First-principles data

Formula  Space group  System  Theory  Remark  Result  measured
Cs2HfF4I2  #139  -  DFT (PBEsol)  -  density 4.344 g/cc; avg. NN distance r_NN 2.394 Å; a-axis length 5.776 Å; c 17.74 Å; mean distance between the I site and its first-shell neighbors 2.897 Å  -
montroydite (HgO)  -  -  DFT-LDA  doubtful: it relaxed to a cell whose proportions differ from the given one's by over 8%  mean atomic volume 14.3 Å^3/atom  volume 16.07 Å³/atom (diffraction)
Pb2CaB6O12  #148  -2.25% (0001) biaxial strain, out-of-plane dimension fixed  rev-vdW-DF2  -  CBM effective mass 2.02 m_0  -
intermetallic FeCo2Ni9  #123  -  DFT-LDA  -  enthalpy of formation -0.01 eV/atom  -